DFT results

HSE06 predicts that La2Pd4Al3Si (P-4m2) (+1.6% biaxial strain in the (100) plane) (remark: doubtful) has a D(E) averaged from about 0.2 eV below to about 0.2 eV above EF of 0.486 states/eV per atom.
CHGNet 0.3.0 (machine-learned potential) gives FeGaO4 (I41md) (+0.8% biaxial strain in the (001) plane) a volume of 11 Å³ per atom.
r2SCAN predicts that BaIrO2 (Cmcm, #63) (+2% biaxial strain in the (010) plane, other dimensions held) has a D(E) averaged from about 0.2 eV below to about 0.2 eV above EF of 0.422 states/eV per atom and an average in-plane stress (tensile positive) of 3.724 GPa.
PBEsol gives CrCoF6 (R-3, #148) (remark: without LO-TO splitting) an ω_max(Γ) of 541 cm⁻¹.
SOGGA predicts that In2Al3NSb4 (R3m, #160) has a D(E) averaged from about 0.2 eV below to about 0.2 eV above EF of 0.209 states/eV per atom.
PET-OMAD-S (machine-learned potential) gives TiW5 (C2/m) a ΔHf of -0.1 eV per atom.
SevenNet-l3i5+D3(BJ) (machine-learned potential) predicts that Hf2SiGeO8 (I-4m2, #119) has a ΔHf of -3.0 eV per atom.
r2SCAN predicts that orthorhombic CsPbBr3 (+2% uniaxial strain along [001]) has a volume of 39 Å³ per atom. When unstrained CsPbBr3 (Pnma) is measured, the volume is 39.66 Å³/atom (293 K, diffraction).
HLE16 gives SrO2 (Pnma, #62) a theoretical bandgap energy of 3.7 eV.
PET-OMat-S (machine-learned potential) gives Ag2HgSiS2Te2 (Aem2, #39) a wavenumber of the lowest-lying optical phonon at the Brillouin zone centre (negative if imaginary) of 12.49 cm⁻¹.
PBEsol gives VFe2Ni3 (P4/mmm, #123) (+0.8% biaxial strain in the (001) plane) a D(E) averaged from about 0.2 eV below to about 0.2 eV above EF of 0.782 states/eV per atom, a spin polarisation near the Fermi level of -10.85 %, a maximum spin magnetic moment on a single atom of 2.498 μB, an energy relative to the unstrained structure of 1.364 meV per atom and an average in-plane stress (tensile positive) of 2.325 GPa.
vdW-DF2 predicts that WAlO4 (P2_1/c, #14) has a theoretical bandgap energy of 0.0 eV.
PET-OMat-S (machine-learned potential) predicts that MoNi3 (Pmmm, #47) has a Debye temperature from elastic wave velocities of 458.9 K.
HSE06 predicts that Ba2ZnHgO4 (P2/m, #10) has a theoretical bandgap energy of 3.8 eV.
PBEsol predicts that MgPd6Ga (P4/mmm, #123) has a bulk modulus B of 168 GPa.
r2SCAN0 gives corundum-type In2O3 (+2.25% shear strain between [0001] and [1-100]) a theoretical bandgap energy of 3.9 eV. When unstrained In2O3 (corundum type, R-3c) is measured, the band gap is 3.0 eV (approximate).
r2SCAN predicts that ordered In0.8Ga0.2N (I-4, #82) has a theoretical bandgap energy of 0.2 eV. Experiment gives In0.8Ga0.2N (alloy, P63mc) a band gap of 0.98 eV (film, 10 K, photoluminescence).
PBEsol predicts that antiperovskite Co4N (-1% uniaxial strain along [001]) has an energy relative to the unstrained structure of 1.225 meV per atom and a uniaxial stress (+ tensile, − compressive) of -4.027 GPa.
PET-MAD-S 1.6 (machine-learned potential) predicts that Ba2IrCuCd4 (Amm2) has a wavenumber of the lowest-lying optical phonon at the Brillouin zone centre (negative if imaginary) of 45.90 cm⁻¹.
r2SCAN gives CaInAsSe (R3m, #160) a shear modulus (VRH average) of 6.75 GPa, an E_VRH of 19.23 GPa, an elastic modulus C11 of 66.19 GPa, an elastic modulus C12 of 31.72 GPa and an elastic modulus C13 of 28.59 GPa.
r2SCAN gives UReB4 (Cmmm, #65) a D(E) averaged from about 0.4 eV below to about 0.4 eV above EF of 0.633 states/eV per atom.
PET-OMat-S (machine-learned potential) gives CaV2Se4 (C2/m) a ΔHf of -1.0 eV per atom.
HSE06+D3(BJ) predicts that Zr2TiSe3Te3 (P3m1, #156) (at 3 GPa) has a D(E) averaged from about 0.2 eV below to about 0.2 eV above EF of 0.169 states/eV per atom.
SevenNet-0+D3(BJ) (machine-learned potential) predicts that C5FeO5 (C2/c, #15) has a volume of 15 Å³ per atom. When it is measured, the volume is 16.01 Å³/atom (diffraction).
PBEsol gives Sn2C3 (R3m, #160) (at 2 GPa) a D(E) averaged from about 0.2 eV below to about 0.2 eV above EF of 0.174 states/eV per atom.
GFN1-xTB (tight binding) gives ordered Sn0.5Si2.5N4 (I-4, #82) (on the lattice of GeSi5N8) a theoretical bandgap energy of 2.9 eV.
PET-OMat-S (machine-learned potential) predicts that Ti6IrBi (Pm-3, #200) has a bulk modulus B of 134 GPa.
GFN1-xTB (tight binding) predicts that Al6SbAs5 (R3) has a shear modulus (VRH average) of 25.00 GPa, an E_VRH of 66.61 GPa, an elastic modulus C11 of 101.1 GPa, an elastic modulus C12 of 56.74 GPa, an elastic modulus C13 of 37.11 GPa and an elastic modulus C33 of 131.6 GPa.
r2SCAN predicts that Nb6MoMn (Cmmm, #65) has a volume of 17 Å³ per atom.
PBEsol+DMFT predicts that Mn2FeAs (F-43m, #216) (+0.5% uniaxial strain along [111]) has a theoretical bandgap energy of 0.0 eV.
HSE06+D3(BJ) gives Ti3S5Se (P3m1, #156) (remark: doubtful: it includes the strain energy of another functional's geometry) a ΔHf of -1.4 eV per atom.
GLLB-SC gives C8H12 (C2/c, #15) (at 2 GPa) (remark: doubtful) a hole effective mass (harmonic mean over directions) of 4.544 mₑ.